{"formula": "Li2BrCl", "sg": "R-3m", "xc": "HSE06", "calculated lowest direct bandgap [eV]": 6.32}
{"formula": "tetragonal Sc4In3Ga", "sg": "P4/mmm", "xc": "r2SCAN", "G-modulus [GPa]": 41, "elastic modulus [GPa]": 104}
{"formula": "monoclinic Cu2Mn3O8(100) surface", "sg": "C2/m", "xc": "r2SCAN", "r2SCAN molecular adsorption energy of H2 [eV]": -0.09}
{"formula": "rhombohedral Y4CuTe3", "sg": "R-3m", "xc": "r2SCAN+rVV10", "G-modulus [GPa]": 32, "elastic modulus [GPa]": 82}
{"formula": "monoclinic AuTl5Bi2(101) surface", "sg": "C2/c", "xc": "RPBE", "remark": "relaxed again to a volume 11% larger than its try's", "RPBE adsorption energy of C [eV]": 4.73}
{"formula": "hexagonal V5Ge3B", "sg": "P6_3/mcm", "case": "no spin", "xc": "r2SCAN", "volume per atom [Å³/atom]": 12.6}
{"formula": "cubic Nb3Ir(321) surface", "sg": "Pm-3n", "xc": "r2SCAN+rVV10", "surface energy per unit area [J m⁻²]": 3.18}
{"formula": "rutile MgF2", "xc": "r2SCAN+U, scaled to measurement", "Mn²⁺ emission energy (r2SCAN+U) [eV]": 2.05}
{"formula": "monoclinic KLaGeSe4", "sg": "P2_1", "xc": "r2SCAN+rVV10", "total magnetic moment per atom [μB/atom]": 0.00}
{"formula": "orthorhombic RbGeS2", "sg": "Pnma", "xc": "r2SCAN", "K_0 [GPa]": 18}
{"formula": "monoclinic La5Bi2O12", "sg": "C2/m", "xc": "r2SCAN", "mass density [g/cm³]": 6.84, "formation energy with respect to competing phases [meV atom⁻¹]": 83, "cohesive energy [eV/atom]": 5.86, "total DOS at the Fermi energy [per eV per atom]": 0.12}
{"formula": "hexagonal PaAg2(11-22) surface", "sg": "P6/mmm", "xc": "r2SCAN+rVV10", "vacuum work function [eV]": 3.71}
{"formula": "orthorhombic YW15C16", "sg": "Fmm2", "case": "dilute limit of Y doping", "xc": "r2SCAN", "dopant heat of solution ΔH_sol [eV]": 3.71, "dopant solution enthalpy ΔH_sol at the solid solubility limit [eV]": 4.92, "impurity relaxation volume Ω_rel [Å³]": 8.0, "dopant–vacancy binding energy [eV]": 1.29}
{"formula": "triclinic Bi7CrSb24S48", "sg": "P1", "xc": "r2SCAN+rVV10", "remark": "the magnetic order is undecided", "total magnetic moment per atom [μB/atom]": 0.04}
{"formula": "hexagonal ThAl2", "sg": "P6/mmm", "xc": "LDA", "formation energy from the elements [eV/atom]": -0.40, "expt.": "formation enthalpy -140 kJ/mol (298 K, direct synthesis calorimetry)"}
{"formula": "Ba4Ni2Zn", "sg": "P-3m1", "xc": "PBEsol", "formation energy from the elements [eV/atom]": -0.09}
{"formula": "trigonal MgZn4S5(11-21) surface", "sg": "P3m1", "xc": "r2SCAN", "surface energy per unit area [J m⁻²]": 0.60}
{"formula": "monoclinic Hf3Zr2N4", "sg": "C2/m", "case": "dilute limit of Nb doping", "xc": "r2SCAN", "enthalpy of dissolution per Nb atom [eV]": 0.67, "solution enthalpy ΔH_sol of Nb at the solid solubility limit [eV]": 0.67, "V(cell with one Nb solute) − V(pristine cell) [Å³]": -2.8}
{"formula": "BaPdO2", "sg": "Cmcm", "xc": "r2SCAN", "G-modulus [GPa]": 27, "elastic modulus [GPa]": 72}
{"formula": "Sr2GaO4", "sg": "I4/mmm", "xc": "r2SCAN", "total magnetic moment per atom [μB/atom]": 0.14}
{"formula": "cubic Sr2AlNbO6", "sg": "Fm-3m", "xc": "DD-r2SCANH with spin-orbit coupling", "calculated bandgap [eV]": 5.45}
{"formula": "NiAs-type TiS(20-21) surface", "xc": "r2SCAN", "vacuum work function [eV]": 3.36}
{"formula": "hexagonal BaCuP(10-12) surface", "sg": "P6_3/mmc", "xc": "r2SCAN", "remark": "on (10−12), C next to Ba, H to Ba and P", "r²SCAN barrier height ΔE‡ for dissociating adsorbed CH4 [eV]": 1.20, "CH4 dissociation barrier starting from the gas-phase molecule at the r2SCAN level [eV]": 1.028, "energy of the CH4 dissociation transition state with the r2SCAN functional [eV]": 1.03}
{"formula": "monoclinic HgXe7I8F56", "sg": "C2/m", "xc": "HSE06", "calculated bandgap [eV]": 4.85}
{"formula": "hexagonal SmIr3B2(20-21) surface", "sg": "P6/mmm", "xc": "r2SCAN", "vacuum work function [eV]": 4.11}
{"formula": "tetragonal CeCo9Si4", "sg": "I4/mcm", "xc": "r2SCAN", "remark": "the magnetic order is undecided", "total magnetic moment per atom [μB/atom]": 0.78}
{"formula": "η-W4Co2C", "xc": "r2SCAN", "G-modulus [GPa]": 160, "elastic modulus [GPa]": 411}
{"formula": "orthorhombic Y12Pd5In(101) surface", "sg": "Immm", "xc": "r2SCAN", "vacuum work function [eV]": 3.57}
{"formula": "orthorhombic Hf4O(110) surface", "sg": "Cmce", "xc": "r2SCAN", "vacuum work function [eV]": 3.75}
{"formula": "cubic Ag7Sn", "sg": "Fm-3m", "xc": "r2SCAN+rVV10", "degree of elongation of the equilibrium particle shape": 1, "flatness of the Wulff polyhedron": 1, "relative area of the most exposed facet family in the Wulff construction [%]": 47, "weighted surface energy of the Wulff shape [J m⁻²]": 1.117, "formation energy at a particle size of 5 nm [eV/atom]": 0.156, "Wadell sphericity of the Wulff polyhedron": 0.95}
{"formula": "Ga35VN36", "sg": "P3m1", "case": "(10-10) surface", "xc": "r2SCAN", "surface energy per unit area [J m⁻²]": 1.82}
{"formula": "tetragonal AgZnGaTe3", "sg": "I-42d", "xc": "DD-r2SCANH with spin-orbit coupling", "offset of the lowest direct gap above the band gap computed with DD-r²SCANH [eV]": 0.00}